| Compound | Symmetry | System | Functional | Remark | Result | experiment |
|---|---|---|---|---|---|---|
| MgCu2ZrC2 | P4/mmm | N substituting for C, 25% N | DFT-PBE | - | average DOS within approximately ±0.4 eV of the Fermi level 0.416 states/eV per atom | - |
| SnHfSi2O8 | Imm2, #44 | - | DFT-r2SCAN | - | hole effective mass mh* harmonically averaged over directions 1.632 m_0 | - |
| Bi2TiMoO8 | C2, #5 | neutral Ti_Bi (site 2 of 2), 24-atom supercell | DFT-PBE | - | net spin magnetization integrated over the cell 1.001 μ_B; largest on-site spin moment 0.519 μ_B | - |
| Y2ScInN4 | R-3m, #166 | (11-20)-oriented surface, thickness t = 8.3 Å | DFT-PBEsol | - | conduction band minimum below the vacuum level 2.49 eV | - |
| HfZrCN | P3m1, #156 | (11-20)-oriented surface, thickness t = 8.0 Å | PET-MAD-S 1.6 (machine-learned potential) | - | surface energy 2.99 J m-2 | - |
| Ni3IrSi4 | Pm, #6 | Al_Si (site 2 of 4), 12.5% Al doping | DFT-PBE | - | average DOS within approximately ±0.4 eV of the Fermi level 0.292 states/eV per atom | - |
| CrB-type scandium monosilicide | Cmcm, #63 | (001)-oriented surface, thickness t = 10.9 Å | DFT-PBE | - | workfunction 3.69 eV | - |
| WMn2Sn | Fm-3m, #225 | (110)-oriented surface, thickness t = 8.6 Å | PET-OMat-S (machine-learned potential) | - | surface energy 1.66 J m-2 | - |
| corundum-type indium sesquioxide | R-3c, #167 | (0001)-oriented surface, thickness t = 7.3 Å | DFT-HSE06 | - | calculated bandgap energy 3.08 eV | bulk In2O3 (corundum (α), R-3c): optical gap 3.7 eV |
| In2GaAlN4 | I-4, #82 | Si_Ga, 1 out of 4 | DFT-PBEsol | doubtful: it includes the strain energy of another functional's geometry | ΔE_sub -1.03 eV | - |
| Ru2Al3 | I4/mmm, #139 | neutral V_Al (next to 6 Al and 8 Ru), Ru-rich environment, 45 atoms per supercell | DFT-PBE | doubtful: it includes the strain energy of another functional's geometry | formation energy E_f 2.99 eV | - |
| cubic potassium silicofluoride | - | (110)-oriented surface, thickness t = 5.7 Å | PBE0@PBE | - | calculated bandgap energy 9.66 eV | bulk K2SiF6 (Fm-3m): optical gap 9.6 eV (powder, 7.3 K, exciton peak in synchrotron VUV luminescence excitation spectrum) |
| GaBi (gallium bismide) | P4/nmm, #129 | (100)-oriented surface, thickness t = 9.3 Å | DFT-PBEsol | - | workfunction 3.93 eV | - |
| Ir3Pt | Pmmn, #59 | (010)-oriented surface, thickness t = 7.7 Å | DFT-PBE | doubtful: it includes the strain energy of another functional's geometry | surface energy 2.56 J m-2 | - |
| HfScN2 | P4/mmm | - | PET-MAD-S 1.6 (machine-learned potential) | - | average volume per atom 11.4 Å^3/atom | - |
| 2H-MoS2 | P63/mmc | As substituting for S, under +3.6% of biaxial strain in the (0001) plane, 1 in 16 | DFT-PBE | doubtful: it includes the strain energy of another functional's geometry | ΔE_sub 1.66 eV | - |
| marcasite iron ditelluride | Pnnm, #58 | - | PET-MAD-S 1.6 (machine-learned potential) | - | average volume per atom 21.2 Å^3/atom | volume 21.44 Å³/atom (diffraction) |
| LiF | Fm-3m | (001) surface, 17.6 Å film | MS2 | - | calculated bandgap energy 7.30 eV | bulk LiF (Fm-3m): band gap 14.2 eV (single crystal, direct) |
| W3Mo2 | C2/m, #12 | - | DFT-PBEsol | - | average volume per atom 15.5 Å^3/atom | - |
| Pb5S4Se | R-3m, #166 | - | PET-OMat-S (machine-learned potential) | - | compression modulus 48 GPa | - |
| Fe2CoNi | P4/mmm, #123 | Cu_Co, 25% Cu doping | DFT-PBE | doubtful | c 5.400 Å | - |
| Cd2HgZn2S5 | R3m | Ga substituting for Zn (site 2 of 2), 1 in 8 | DFT (LDA) | doubtful: it includes the strain energy of another functional's geometry | ΔE_sub 1.04 eV | - |
| C49 titanium disilicide | - | W_Ti, 10% W doping | DFT-PBE | - | average DOS within approximately ±0.4 eV of the Fermi level 0.329 states/eV per atom | - |
| SrRuBi2 | C2/m, #12 | - | DFT-PBEsol | - | lattice parameter a 6.408 Å; cell length b 6.408 Å; c 11.05 Å | - |